Simulation summary

formula  symmetry  functional  result  measured
O7 Sr1 Ti3  P2<sub>1</sub>/m, no. 11  HSE06 hybrid DFT  Young's modulus calculated with HSE06 175 GPa; G-modulus 67.7 GPa; K<sub>HSE06</sub> 143 GPa; polycrystalline Poisson's ratio 0.295  -
O7 Pb1 Ti3  P2<sub>1</sub>/m, no. 11  HSE06 hybrid DFT  Young's modulus calculated with HSE06 190 GPa; HSE06 shear modulus G 74 GPa; K<sub>HSE06</sub> 149 GPa; acoustic impedance 37.77 MRayl  -
BaLa2Sc2O7  P42/mnm  HSE06 hybrid DFT  Young's modulus calculated with HSE06 188 GPa; HSE06 shear modulus G 74 GPa; K 141.5 GPa  -
scheelite SrWO4  I41/a  HSE06 hybrid DFT  Young's modulus calculated with HSE06 87 GPa; HSE06 shear modulus G 34 GPa; K 67.7 GPa  bulk modulus 63 GPa (scheelite, powder, ADXRD in diamond-anvil cell)
Hf1 N4 Zr2  Cmcm, no. 63  HSE06 hybrid DFT  Young's modulus calculated with HSE06 319 GPa; G-modulus 124.5 GPa; K<sub>HSE06</sub> 244 GPa; polycrystalline Poisson's ratio 0.282  -
Cr1 Dy3 S6  Pnnm, no. 58  HSE06 hybrid DFT  Young's modulus calculated with HSE06 127 GPa; G-modulus 50 GPa; K<sub>HSE06</sub> 92 GPa; polycrystalline Poisson's ratio 0.269  -
Gd3YO6  R-3  HSE06 hybrid DFT  Young's modulus calculated with HSE06 160 GPa; G-modulus 61.1 GPa; K<sub>HSE06</sub> 142 GPa  -
Bi1 Ca2 Mn1 O6  P-1, no. 2  HSE06 hybrid DFT  Young's modulus calculated with HSE06 182 GPa; G-modulus 71 GPa; K 137 GPa; G<sub>min</sub> 49.3 GPa; A<sub>U</sub> 0.411  -
B2 O6 Tl1 Y1  R-3, no. 148  HSE06 hybrid DFT  Young's modulus calculated with HSE06 147 GPa; G-modulus 55 GPa; K 146 GPa; G<sub>min</sub> 40.6 GPa; ratio of minimum linear compressibility to volume compressibility 19.6 %  -
Fe1 Mg1 O10 Ti4  Amm2, no. 38  HSE06 hybrid DFT  Young's modulus calculated with HSE06 196 GPa; G-modulus 74.2 GPa; K<sub>HSE06</sub> 186 GPa  -
O6 V1 Y3  R-3, no. 148  HSE06 hybrid DFT  Young's modulus calculated with HSE06 162 GPa; G-modulus 61 GPa; K<sub>HSE06</sub> 161 GPa  -
Mg1 O3 Sn1  R3c, no. 161  HSE06 hybrid DFT  Young's modulus calculated with HSE06 253 GPa; G-modulus 100 GPa; K 179 GPa; Debye temperature 620.5 K  -
spinel Sn3N4  Fd-3m  HSE06 hybrid DFT  Young's modulus calculated with HSE06 282 GPa; G-modulus 111.6 GPa; K<sub>HSE06</sub> 197 GPa; polycrystalline Poisson's ratio 0.262  shear modulus 64 GPa (γ, spinel, nanoindentation), bulk modulus 158 GPa (powder, high-pressure X-ray diffraction in argon)
lakargiite (CaZrO<sub>3</sub>)  -  HSE06 hybrid DFT  Young's modulus calculated with HSE06 240 GPa; HSE06 shear modulus G 96 GPa; K<sub>HSE06</sub> 164 GPa; E/ρ 51.8 GPa cm³/g  Young's modulus 180 GPa (ceramic), bulk modulus 154 GPa
YAlO3  Pnma  HSE06 hybrid DFT  Young's modulus calculated with HSE06 314 GPa; G-modulus 125.4 GPa; K 210 GPa  bulk modulus 192 GPa (isothermal equation of state from diffraction to 8.8 GPa)
La2 O7 Sc2 Sr1  P4<sub>2</sub>/mnm, no. 136  HSE06 hybrid DFT  Young's modulus calculated with HSE06 179 GPa; HSE06 shear modulus G 69 GPa; K 143.1 GPa  -
Gd1 O4 V2  I4<sub>1</sub>/amd, no. 141  HSE06 hybrid DFT  Young's modulus calculated with HSE06 188 GPa; HSE06 shear modulus G 72 GPa; K 165.1 GPa  -
O4 Sn1 Sr2  P4<sub>2</sub>/ncm, no. 138  HSE06 hybrid DFT  Young's modulus calculated with HSE06 148 GPa; G-modulus 57.1 GPa; K<sub>HSE06</sub> 121 GPa; polycrystalline Poisson's ratio 0.297  O4 Sn1 Sr2 (I4/mmm): bulk modulus 122 GPa (powder, synchrotron XRD in a diamond anvil cell)
Mn2 O8 Ti3  Pmna, no. 53  HSE06 hybrid DFT  Young's modulus calculated with HSE06 116 GPa; G-modulus 42.8 GPa; K<sub>HSE06</sub> 139 GPa  -
Na2 Se2  P6<sub>3</sub>/mmc, no. 194  HSE06 hybrid DFT  Young's modulus calculated with HSE06 32 GPa; G-modulus 12.4 GPa; K<sub>HSE06</sub> 23 GPa; polycrystalline Poisson's ratio 0.269  -
Na2NiSn3O8  R3m  HSE06 hybrid DFT  Young's modulus calculated with HSE06 81 GPa; G-modulus 30 GPa; K 76 GPa; P-wave velocity V<sub>P</sub> 4.846 km s⁻¹  -
Ruddlesden-Popper SrLa<sub>2</sub>Al<sub>2</sub>O<sub>7</sub>  -  HSE06 hybrid DFT  Young's modulus calculated with HSE06 250 GPa; G-modulus 99 GPa; K 177 GPa; Debye temperature 581 K  shear modulus 100 GPa, bulk modulus 137 GPa, Debye temperature 586 K (polycrystal, 88.1% dense, from elastic constants, ultrasonic sound velocities)
Ca2 Hf3 O8  C2/m, no. 12  HSE06 hybrid DFT  Young's modulus calculated with HSE06 142 GPa; HSE06 shear modulus G 54 GPa; K<sub>HSE06</sub> 123 GPa; acoustic impedance 36.25 MRayl  -
La1 Nd3 O6  R-3, no. 148  HSE06 hybrid DFT  Young's modulus calculated with HSE06 134 GPa; HSE06 shear modulus G 51 GPa; K 127.3 GPa  -
Fe1 O4 W1  P-1, no. 2  HSE06 hybrid DFT  Young's modulus calculated with HSE06 154 GPa; HSE06 shear modulus G 58 GPa; K<sub>HSE06</sub> 143 GPa; E/ρ 20.6 GPa cm³/g  Fe1 O4 W1 (P2/c): bulk modulus 136 GPa (powder, high-pressure XRD to 20 GPa)
tetragonal zircon BiVO4  I41/amd  HSE06 hybrid DFT  Young's modulus calculated with HSE06 106 GPa; HSE06 shear modulus G 39 GPa; K 122 GPa  BiVO4 (C2/c): bulk modulus 150 GPa
La3 O6 Sc1  R-3, no. 148  HSE06 hybrid DFT  Young's modulus calculated with HSE06 130 GPa; HSE06 shear modulus G 49 GPa; K 131.5 GPa  -
Cr1 O7 Sb1 Y2  Imma, no. 74  HSE06 hybrid DFT  Young's modulus calculated with HSE06 286 GPa; G-modulus 113.7 GPa; K<sub>HSE06</sub> 195 GPa  -
Na1 O2 Y1  C2/c, no. 15  HSE06 hybrid DFT  Young's modulus calculated with HSE06 158 GPa; G-modulus 63.7 GPa; K 101 GPa  -
paramontroseite VO<sub>2</sub>  -  HSE06 hybrid DFT  Young's modulus calculated with HSE06 199 GPa; HSE06 shear modulus G 78 GPa; K 153.2 GPa  VO2 (monoclinic M1, P21/c): bulk modulus 194 GPa (single crystal, 300 K, single-crystal XRD equation of state)
Bi5 K1 S8  Cm, no. 8  HSE06 hybrid DFT  Young's modulus calculated with HSE06 24 GPa; G-modulus 10 GPa; K 18 GPa; G<sub>min</sub> 3.4 GPa; ν<sub>min</sub> -0.240  -
Ni9 O10 Zn1  P-1, no. 2  HSE06 hybrid DFT  Young's modulus calculated with HSE06 267 GPa; HSE06 shear modulus G 104 GPa; K<sub>HSE06</sub> 209 GPa; acoustic impedance 48.71 MRayl  -